First-principles data

[GFN1-xTB (tight binding)] 3R-MoSSe (space group R3m, No. 160), (0001) biaxial strain, ε = -2% (remark: doubtful: it relaxed to a cell whose proportions differ from the given one's by over 8%; without LO-TO splitting): ω_max(Γ) = 372 cm-1; vs experimental value: MoSSe (Janus 2H-type monolayer, P3m1): highest zone-centre phonon 441 cm⁻¹ (monolayer, 298 K, Raman)
[SevenNet-0 (machine-learned potential)] potassium tantalum niobium oxide (K3TaNb2O9) (space group P4/mmm, No. 123) (remark: without LO-TO splitting): ω_max(Γ) = 779 cm-1